Calculated properties

- Cu2PdFe (I-4m2, no. 119), spins up-up-down: N12 density of states N(E) averaged over approximately EF ± 0.4 eV 0.894 states/eV per atom, spin polarization around the Fermi energy -22.43 %, largest on-site spin moment 2.770 μ_B, total energy with respect to the ferromagnetically initialised state 56.45 meV per Fe atom
- BaSrO4 (C2/m, no. 12): DFT (PBEsol) formation energy -2.01 eV atom⁻¹
- CuLa2BaS5 (I4/mcm, no. 140): PET-OMat-S (machine-learned potential) elastic constant C44 24.79 GPa, ν_VRH 0.302, vL (polycrystal) 4.351 km/s, polycrystalline shear wave velocity 2.318 km/s, elastic Debye temperature θD 267.4 K
- Al2Ga4As3Sb3 (P3m1, no. 156), -3% biaxial strain in the (0001) plane: DFT (r2SCAN) lattice strain perpendicular to the (0001) planes 1.381 %
- SrCrF6 (Fm-3m): DFT (LDA) magnetic moment per atom 0.25 μ_B/atom
- Na3AsSe3 (R3c, no. 161): DFT (r2SCAN) electron effective mass m* 0.94 m_e
- ZrGe2 (P6_222, no. 180): hybrid DFT (HSE06) theoretical bandgap 0.00 eV; vs experiment: ZrGe2 (oC12 (ZrSi2), Cmcm): band gap = 0 eV (a metal, no gap)
- Mg2Cd2HgTe5 (Cm), +1% biaxial strain in the (001) plane: DFT (r2SCAN) theoretical minimum direct energy gap 1.374 eV
- Zn5RuSc (P4/mmm, no. 123), -1.2% biaxial strain in the (001) plane: MACE-MPA-0 (machine-learned potential) (remark: doubtful: it relaxed to a cell whose proportions differ from the given one's by over 8%) cell volume per atom 17.2 Å³ per atom
- PbIr (Cmcm, no. 63): vdW-DF-cx cell volume per atom 21.2 Å³ per atom; vs experiment: PbIr (P63/mmc): volume = 19.21 Å³/atom (diffraction)
- Sr3W2N6 (I4/mmm): PET-MAD-S 1.6 (machine-learned potential) (remark: without LO-TO splitting) maximum zone-center phonon frequency (no LO-TO splitting) 889 cm^-1
- Al4GaN5 (I-4, no. 82): evGW0@r²SCAN theoretical bandgap 4.85 eV
- Zn2HgCd2Te5 (I-4m2, no. 119): DFT (r2SCAN) formation energy -0.48 eV atom⁻¹
- beta-USi2 (P6/mmm, no. 191), +3% biaxial strain in the (10-10) plane: DFT (r2SCAN) magnetic moment per atom 0.72 μ_B/atom
- Li5PTe (P4/mmm, no. 123): DFT (r2SCAN) bulk elastic modulus 35 GPa
- GaHgAg6 (P4/mmm, no. 123): PBEsol+D3(BJ) cell volume per atom 16.3 Å³ per atom
- Co3Ti3GeSi2 (P-6, no. 174): PET-OMat-S (machine-learned potential) formation energy -0.73 eV atom⁻¹
- BiZnAg (C2/m, no. 12): PET-OMat-S (machine-learned potential) lowest zone-centre optic mode frequency (negative when imaginary) 38.12 cm^-1
- BaSbAsO6 (P-31m, no. 162): G0W0+BSE lowest direct exciton binding energy 0.794 eV, refractive index at 589 nm including excitonic effects 1.881
- Sn3Ag2Au (P6_3/mmc, no. 194): DFT (r2SCAN) density of states N(E) averaged over approximately EF ± 0.4 eV 0.341 states/eV per atom
- Pt3Hf2SSe9 (Cm, no. 8): HSE06+D3 calculated density 8.202 g/cm³, mean nearest-neighbor separation 2.506 Å, cell length a 22.33 Å, unit-cell parameter b 3.690 Å, c-axis length 8.463 Å, cell angle beta (conventional cell) 101.9 degrees
- SnRu2Zr (Fm-3m, no. 225): DFT (r2SCAN) density of states N(E) averaged over approximately EF ± 0.2 eV 0.086 states/eV per atom
- Al3Co2Fe2Si (P4/mmm, no. 123), P4/mmm order with 17% unlike pairs: DFT (PBEsol) density of states N(E) averaged over approximately EF ± 0.4 eV 0.772 states/eV per atom, spin polarization around the Fermi energy -30.43 %, largest on-site spin moment 0.463 μ_B, total energy with respect to the P4/mmm configuration with 8% unlike-atom pairs 32.21 meV per atom
- C38H22 (P2_1/c, no. 14), at 2 GPa: PET-OMAD-S+D3(BJ) (machine-learned potential) cell volume per atom 8.8 Å³ per atom; vs experiment: C38H22 (P21/c) at ambient pressure: volume = 10.64 Å³/atom (173 K, diffraction)
- AlNaSe2 (I-42d, no. 122): MACE-MPA-0 (machine-learned potential) elastic constant C44 17.78 GPa, ν_VRH 0.384, vL (polycrystal) 3.583 km/s, polycrystalline shear wave velocity 1.556 km/s, elastic Debye temperature θD 175.3 K
- Mn2PbAl (P4/mmm): optB86b-vdW (remark: doubtful: the cells may differ in a second way, such as a distortion that only some of them made, so their differences needn't come from the stated change) formation energy 0.28 eV atom⁻¹
- SiSn (P3m1, no. 156): hybrid DFT (HSE06) theoretical bandgap 0.89 eV
- BiZnNaSb (I4/mmm, no. 139): PET-OMat-S (machine-learned potential) formation energy -0.13 eV atom⁻¹
- Cu6PtNb2Ti (P4mm, no. 99): AM05 formation energy -0.06 eV atom⁻¹
- CuGe (P213): PET-OMat-S (machine-learned potential) formation energy 0.18 eV atom⁻¹
- Sn2GaAlSr2H2 (P3m1, no. 156): DSH theoretical minimum direct energy gap 1.323 eV
- Cu4Si (I4/m, no. 87), +1% uniaxial strain along [110]: HSE12 cell volume per atom 12.0 Å³ per atom